Calculated properties

| formula | space group | case | functional | remark | result | measured |
|---|---|---|---|---|---|---|
| SrIn2O4 | Ama2 | -0.75% biaxial strain in the (001) plane | r2SCAN | - | calculated E_g (direct) 1.766 eV | unstrained SrIn2O4 (orthorhombic, Pnma): band gap 3.67 eV (powder, diffuse reflectance) |
| trigonal Al2B2NP3 | P3m1 | +1% [11-20] uniaxial strain, lateral dimensions fixed | HSE06 | - | calculated E_g (direct) 0.466 eV | - |
| cubic Br4Si | I-43m | - | PBEsol+D3(BJ) | - | calculated E_g (direct) 4.301 eV | - |
| tetragonal Cd5OTe4 | I-4m2 | ε_[001] = -1.2%, uniaxial | HSE06 | - | calculated E_g (direct) 1.302 eV | - |
| rhombohedral Br2La2Sn | R-3m | biaxial ε_∥ = +1%, (0001) plane | r2SCAN | - | calculated E_g (direct) 0.739 eV | - |
| cubic O6Pb2SnTi | Fm-3m | - | HSE06 | - | calculated E_g (direct) 3.756 eV | - |
| triclinic BiCuO8W2 | P1 | - | HSE06 | - | calculated E_g (direct) 2.261 eV | smallest direct gap 1.91 eV (powder, UV-visible absorption) |
| cubic AlAu4Ga3Zr4 | P-43m | - | HSE06 | - | calculated E_g (direct) 0.982 eV; median optical transition energy 3.116 eV | - |
| cubic double perovskite O6Pb2ScTa | - | at 6 GPa | mBJ | - | calculated E_g (direct) 3.750 eV | - |
| rhombohedral ClF6Li | R-3 | - | r2SCAN+D3(BJ) | - | calculated E_g (direct) 3.608 eV | - |
| orthorhombic CdHg3MgSe5 | Imm2 | at 1.5 GPa | HSE06 | - | calculated E_g (direct) 0.837 eV; median optical transition energy 4.827 eV | - |
| O1-NiO2 | P-3m1 | +3% uniaxial strain along [0001] | LDA | - | calculated E_g (direct) 1.192 eV | - |
| orthorhombic Ba2P2Zn | Cmc21 | - | HSE06 | - | calculated E_g (direct) 1.126 eV | - |
| tetragonal S2Se2SnZr | P-4 | - | vdW-DF-C09 | doubtful: it relaxed to a cell whose proportions differ from the given one's by over 8% | calculated E_g (direct) 0.787 eV | - |
| hexagonal La2O2S | - | biaxial ε_∥ = +4.5%, (0001) plane | B3PW91 | - | calculated E_g (direct) 5.151 eV | - |
| monoclinic Fe2S2SeTe | Pm | at 4 GPa | rMS-RPBEl | doubtful: the gap is so narrow that the bands may be crossed or inverted | calculated E_g (direct) 0.365 eV | - |
| tetragonal GeO4Si | I41md | biaxial ε_∥ = +3%, (001) plane | BEEF-vdW | - | calculated E_g (direct) 2.528 eV | - |
| Ga2BP2As | I-4m2 | on the lattice of Al2BP2As | PBEsol | - | calculated E_g (direct) 0.413 eV | - |
| trigonal MgPbS2 | P3m1 | at 4 GPa | WC | - | calculated E_g (direct) 1.264 eV | - |
| orthorhombic B3InN2Sb2 | Pmm2 | constrained to the InB3N2As2 lattice | HSEsol | - | calculated E_g (direct) 0.350 eV | - |
| Ag2CdGeS3Se | Cm | - | evGW0@r2SCAN | - | calculated E_g (direct) 1.372 eV | - |
| anosovite-type N5Ta3 | - | ε_[001] = -1.5%, uniaxial | HSE06 | - | calculated E_g (direct) 2.424 eV | - |
| triclinic C12H10Br2CdN2O4 | P-1 | - | DD-RSH-CAM | - | calculated E_g (direct) 5.288 eV | - |
| orthorhombic SSeTi | I212121 | ε_[010] = -1%, uniaxial | HSE06 | - | calculated E_g (direct) 2.184 eV | - |
| monoclinic PbSe5Sn4 | C2/m | (001) biaxial strain, ε_∥ = +2.4%, ε_⊥ = 0 | GAM | - | calculated E_g (direct) 0.241 eV | - |
| cubic Ga2Se4Zn | Fd-3m | - | HSE12 | - | calculated E_g (direct) 1.881 eV | Ga2Se4Zn (defective stannite, I-42m): band gap 2.44 eV (single crystal, 0 K, temperature-dependent optical absorption) |
| rhombohedral Mg2O6SbY | R3 | [0001]–[1-100] shear strain: +1.2% | HSE06 | - | calculated E_g (direct) 5.564 eV; ΔE vs. the undeformed cell 0.468 meV/atom; τ 1.064 GPa | - |
| orthorhombic HfS3Sr | Cmcm | - | HSE06 | - | calculated E_g (direct) 1.784 eV | - |
| YAlO2S | P4mm | - | PBE0 | - | calculated E_g (direct) 5.459 eV; median optical transition energy 9.973 eV | - |
| Ba2ScBiHf2O9 | Cmmm | - | PBEsol | - | calculated E_g (direct) 2.345 eV | - |
| K5H4Br | R-3m | - | vdW-DF3-opt2 | - | calculated E_g (direct) 3.514 eV | - |
| orthorhombic Br3CsPb | Pnma | - | B1WC | - | calculated E_g (direct) 3.861 eV | - |